First-principles data

[GGA-PBE] SnGe3C4 (Pm): density ρ = 5.805 g/cm^3, average distance from each atom to its closest neighbor = 1.813 Å, lattice parameter a = 5.791 Å, b-axis lattice constant = 3.339 Å, lattice parameter c = 6.010 Å, lattice angle β of the conventional cell = 108.8 °
[r²SCAN] Hf4CN (Cmmm), V substituting for Hf (next to 1 C and 2 N), 25% V: near-Fermi-level density of states (DOS, window half-width ≈ 0.4 eV) = 0.505 states/eV per atom
[HSE06+D3(BJ)] demicheleite-(I) (BiSI) (Pnma): calculated band gap = 2.58 eV; vs lab value: band gap 1.63 eV (band-edge photoluminescence peak at room temperature)
[GGA-PBE] CsMn2P2(1 0 1) slab (I4/mmm), 7.4 Å thick layer: average distance from each atom to its closest neighbor = 2.514 Å, film thickness measured between the outermost atomic centers = 6.130 Å, minimum interatomic distance = 2.215 Å
[PET-MAD-S 1.6 (machine-learned potential)] ordered Si0.375Ge0.625 (P-43m), bismuth substituting for germanium (next to 4 Ge), 1 of 20 replaced: energy of substitution = 1.31 eV
[PBE+D3(BJ)] ZrTiS4 (P-3m1), neutral Ti vacancy, 24-atom cell (remark: doubtful: the moment doesn't fit the electron count, so bands are partly filled on this k-mesh): net magnetic moment of the simulation cell (spin only) = 1.627 μB, maximum local spin moment = 0.182 μB
[PBE+D3] ordered Ge0.5Si0.5P (Cm), sheet, 3-layer-thick film: calculated lowest direct band-gap energy E_dir = 0.601 eV
[GGA-PBEsol] wurtzite CdTe (P63mc), (10-10) surface, 11.9 Å film: electron affinity (EA) = 4.04 eV; vs lab value: CdTe (F-43m): electron affinity 4.28 eV
[GGA-PBEsol] WTiO4 (Pnc2), neutral O vacancy (next to 1 Ti and 2 W), 24-atom cell, from the pure elements: formation energy = 5.22 eV
[r²SCAN+rVV10] InCu2Sb (P-6m2), (11-20) surface, 10.5 Å film: specific surface energy = 1.08 J/m2
[LDA] TlGaGe2Te2 (R3m), neutral germanium antisite on the thallium site, supercell of 24 atoms: calculated electronic gap between occupied and empty levels = 0.000 eV
[r²SCAN] LiGa3 (Pm-3m), zirconium substituting for lithium, 1 of 8 replaced: near-Fermi-level density of states (DOS, window half-width ≈ 0.4 eV) = 0.331 states/eV per atom